DFT results

compound & symmetry & functional & remark & result & experiment \\
\hline
Pt2P3N & P21, monoclinic & PET-OMAD-S (machine-learned potential) & - & volume 13.9 Å³ per atom & - \\
V2MgBr6 & C2/m, monoclinic & HSE06+D3(BJ) & not the ground state & magnetic moment 0.67 μB per atom & - \\
Ga3AlPAs3 & Pmm2 & HSEsol+SOC & - & computed band gap 1.72 eV & - \\
PbO & P213, cubic & PBEsol & - & volume 19.0 Å³ per atom & PbO (P4/nmm): volume = 19.83 Å³/atom (295 K, diffraction) \\